DFT results

Q: What does DFT-r2SCAN give for CeV₂O₅ in No. 55 (temperature: 300) (remark: without scattering by electrons or spins)?
A: The maximum directional lattice thermal conductivity at 300 K from the Boltzmann transport equation with r2SCAN is 6.98 W/mK, the direction-averaged phonon thermal conductivity of the isotopically pure crystal at 300 K from the Boltzmann transport equation with r2SCAN is 5.56 W/mK, the BTE-calculated LTC along the a axis at 300 K using r2SCAN is 4.78 W/mK, the b-axis lattice thermal conductivity at 300 K from the Boltzmann transport equation with r2SCAN is 6.98 W/mK and the lattice thermal conductivity κ_L in the c direction at 300 K from the phonon BTE with the r2SCAN functional is 4.90 W/mK.

Task: estimate the DFT-HSE06 result for CaCdO2 in Pmma.
Answer: calculated E_g^dir 3.10 eV, density 4.85 g cm⁻³ and energy above the convex hull of competing phases 43 meV atom⁻¹
Measurements on Cd0.5Ca0.5O (alloy, Fm-3m) find an optical gap of 2.83 eV.

Q: What does DFT-HSE06 give for GaSb (temperature: 300)?
A: The lattice thermal conductivity along the c axis at 300 K (BTE, HSE06) is 39.48 W/mK and the HSE06 gain in phonon thermal conductivity at 300 K on removing isotope scattering is 2.46 %.
When GaSb (F-43m) is measured, the thermal conductivity is 0.35 W/(cm K), or 35 W/(m K) (cubic, 298 K).

Task: estimate the AMSET without the carriers' screening of phonons (r2SCAN's bands fitted to HSE06's, with spin-orbit coupling) result for K₂BeSnTe₄ in No. 121.
Answer: fraction of electron scattering due to polar phonons in the pure crystal at 300 K 99 %, AMSET n-type PF_best/PF_worst at 300 K and the optimal doping for the best axis 6.6, maximum n-type power factor along the best axis at 300 K (AMSET) 3.3 μW/(cm K²), electrical conductivity σ calculated with AMSET for 10¹⁹ cm⁻³ electron doping at 300 K 38 S/cm and AMSET-calculated mobility at 300 K for an electron concentration of 10¹⁹ cm⁻³ 23 cm²/(V s)

Task: estimate the G0W0 with spin-orbit coupling result for Mg2HgS3 in Cmc21.
Answer: calculated band gap 3.56 eV

Q: What does Boltzmann equation in r2SCAN+rVV10 give for CaIr₂P₂ in No. 154?
A: The relative coherence contribution to the lattice thermal conductivity at 300 K (BTE, r2SCAN) is 2.78 %, the κ_L anisotropy (max/min) at 300 K from the r²SCAN phonon BTE is 1.65, the 300 K lattice thermal conductivity (LTC) in the lowest-κ direction from r2SCAN Boltzmann transport calculations is 4.10 W/mK, the average phonon linewidth-to-frequency ratio at 300 K from the Boltzmann transport equation with r2SCAN is 0.97 % and the directionally averaged lattice thermal conductivity κ_L at 300 K from the r2SCAN phonon BTE is 4.99 W/mK.

Task: estimate the DFT-r2SCAN result for Y₂GaGe₂ in No. 71.
Answer: intrinsic (phonon-limited) resistivity along the easy transport direction at 300 K 21.74 micro-ohm cm

Q: What does HSE06, on the structure from r2SCAN, of the electrons alone, at long wavelengths give for SrLaMnNbO₆ in No. 7?
A: The birefringence magnitude is 0.024 and the refractive index n is 2.110.

Q: What does r2SCAN's bands fitted to HSE06's (with spin-orbit coupling) give for Sc₂O₃ in No. 167?
A: The electronic band gap used (HSE06 hybrid functional, spin-orbit effects included) is 6.03 eV.

Task: estimate the DFT-r2SCAN result for Ta₅Re₃ in No. 123.
Answer: E_f -0.44 eV per atom

Q: What does DFT-r2SCAN give for Bi₄O₄Se₃ in No. 38?
A: The density is 8.65 g cm⁻³, the energy above the convex hull of competing phases is 49 meV atom⁻¹ and the cohesive energy per atom is 3.46 eV per atom.

Q: What does r2SCAN+rVV10 give for InSnSb in Pnma?
A: The E_f is 0.10 eV per atom.